trigonal ordered In$_{0.5}$Ga$_{0.5}$S$_{0.5}$Se$_{0.5}$ (space group P3m1), ultrathin sheet, layer number N = 1; r2SCAN+D3(BJ); cleavage energy 0.26 J/m^2
monoclinic Ge$_{7}$Si$_{5}$ (space group Pm), neutral Si-site vacancy (V$_{\mathrm{Si}}$) (site 4 of 5), 24 atoms/cell; r²SCAN; mean outward relaxation of the nearest neighbours around the defect -0.006 Å; largest displacement of a host atom 0.350 Å
(1 1 0) orthorhombic Li$_{2}$O$_{3}$Si surface (space group Cmc2$_{1}$), film 4.7 angstroms in thickness; GGA-PBEsol; specific surface energy 0.99 J/m^2
tetragonal ordered Mg$_{0.5}$Zn$_{0.5}$Ag (space group P4/mmm); HSEsol+SOC; volume 16.4 Å3/atom; vs expt.: Mg0.5Zn0.5Ag (Fm-3m): volume 16.78 Å³/atom (diffraction)
Ca3Cu4Si2 (space group C2/m); r²SCAN; near-Fermi-level density of states (DOS, window half-width ≈ 0.4 eV) 0.417 states/eV per atom
(1 0 0) theta-Al$_{2}$O$_{3}$ surface, film 11.5 angstroms in thickness; revTPSS; valence band maximum below the vacuum level 6.89 eV
orthorhombic Ag$_{7}$Au$_{2}$InSn$_{2}$ (space group Amm2); rVV10; near-Fermi-level density of states (DOS, window half-width ≈ 0.4 eV) 0.307 states/eV per atom
Hf3ZrSe3Te5 (space group P3m1), neutral Hf interstitial, 48-atom cell; HSEsol; near-Fermi-level density of states (DOS, window half-width ≈ 0.4 eV) 0.227 states/eV per atom
monoclinic SSe$_{5}$Sn$_{2}$Zr (space group Cm); HSE06+D3; average interlayer spacing 6.352 Å
zinc-blende BN, neutral interstitial N (N$_{\mathrm{i}}$), supercell of 54 atoms, under boron-rich conditions; GGA-PBEsol; defect formation enthalpy ΔH$_{f}$ 12.02 eV
tetragonal La$_{3}$ScSn$_{12}$ (space group P4/mmm), neutral Sn-site vacancy (V$_{\mathrm{Sn}}$) (site 1 of 5), supercell size: 32 atoms, reference: pure elements; r²SCAN (remark: doubtful); defect formation enthalpy ΔH$_{f}$ 0.64 eV
LaN2 (space group Fm-3m), (110) surface, 4.1 Å film; HSE; near-Fermi-level density of states (DOS, window half-width ≈ 0.2 eV) 0.475 states/eV per atom
monoclinic AlRbS$_{2}$ (space group C2/c); PET-MAD-S 1.6+D3(BJ) (machine-learned potential); heat of formation -1.59 eV atom⁻¹
monoclinic SbScSeTe$_{2}$ (space group C2/m), ultrathin sheet, 2 ML; LDA; electron affinity χ 4.41 eV
monoclinic Al$_{4}$O$_{7}$Sr (space group C2/c), Mo on the Sr site (Mo$_{\mathrm{Sr}}$), 1-in-4 replacement; SOGGA; net μ$_{spin}$ per cell 4 μ_B; highest spin moment of any atom 3.224 μ_B
AgCu2PS4 (space group Pmn21), Br substituting for S (site 1 of 3), 1 in 16; r2SCAN+D3(BJ)-ATM; net μ$_{spin}$ per cell 1 μ_B; highest spin moment of any atom 0.191 μ_B
tetragonal Mo$_{4}$Pd$_{4}$TiV$_{3}$ (space group I4mm); LDA (remark: doubtful: it includes the strain energy of another functional's geometry); heat of formation -0.21 eV atom⁻¹
(10-10) hexagonal Al$_{3}$Ca$_{3}$Ge$_{2}$Pd surface (space group P-62m), film 6.0 angstroms in thickness; WC (remark: doubtful); near-Fermi-level density of states (DOS, window half-width ≈ 0.2 eV) 1.041 states/eV per atom
Heusler Fe$_{2}$MnSi, Co on the Fe site (Co$_{\mathrm{Fe}}$), 1-in-16 replacement; WC; near-Fermi-level density of states (DOS, window half-width ≈ 0.4 eV) 0.784 states/eV per atom; spin polarization near E$_{F}$ 83.74 %; net μ$_{spin}$ per cell 25.01 μ_B; highest spin moment of any atom 2.411 μ_B
tetragonal Al$_{4}$La$_{2}$NiPt$_{3}$ (space group P-4m2), neutral Pt-site vacancy (V$_{\mathrm{Pt}}$) (5-fold site), 30 atoms/cell; HSE12s; near-Fermi-level density of states (DOS, window half-width ≈ 0.4 eV) 0.590 states/eV per atom
CsBF4 (space group Pnma), (010) surface, 8.7 Å film; LDA; computed smallest direct gap 6.765 eV
rhombohedral Mo$_{6}$PS$_{7}$Sr (space group R-3), two widely spaced dopants; HSEsol; near-Fermi-level density of states (DOS, window half-width ≈ 0.4 eV) 0.320 states/eV per atom
InSiTe3 (space group C2/m), sheet, 2 layers; HSE06+D3; valence band maximum below the vacuum level 5.65 eV
(1 0 1) tetragonal TiZn surface (space group P4/mmm), film 9.0 angstroms in thickness; r2SCAN+rVV10; work function φ 4.46 eV
triclinic BeCd$_{2}$MgTe$_{4}$ (space group P1); mBEEF; computed width of the largest electronic gap close to E$_{F}$ 1.892 eV; computed electronic gap between occupied and empty levels 1.892 eV
(1 0 0) tetragonal MnPdSi$_{2}$Y surface (space group I-4m2), film 4.0 angstroms in thickness; GGA-PBEsol (remark: doubtful); spin polarization near E$_{F}$ -24.44 %
(1 0 1) tetragonal CoPSrZn surface (space group P4/nmm), film 7.0 angstroms in thickness; PBEsol+DMFT; maximum dynamically screened moment of a d shell in the paramagnetic state 0.145 μ_B; largest instantaneous d-electron local moment 1.379 μ_B; effective mass enhancement 1.177
(1 0 0) tetragonal Al$_{3}$V$_{5}$ surface (space group I-4m2), film 9.2 angstroms in thickness; r²SCAN; specific surface energy 2.43 J/m^2
tetragonal Nb$_{4}$NiPt (space group P4mm); LDA (remark: doubtful: it includes the strain energy of another functional's geometry); E$_{mix}$ (ref. Nb$_{2}$Pt and Nb$_{2}$Ni, both P4/nmm) -8.557 meV/atom
monoclinic CuNi$_{2}$ (space group C2/c); r²SCAN; separation of the closest pair of atoms 2.449 Å
rhombohedral ordered In$_{0.5}$Al$_{0.5}$Sb (space group R3m); vdW-DF2; computed width of the largest electronic gap close to E$_{F}$ 0.220 eV; computed electronic gap between occupied and empty levels 0.220 eV
(1 1 0) cubic Cu$_{2}$LiSi surface (space group Fm-3m), film 6.0 angstroms in thickness; HSE12s (remark: doubtful: it includes the strain energy of another functional's geometry); specific surface energy 1.20 J/m^2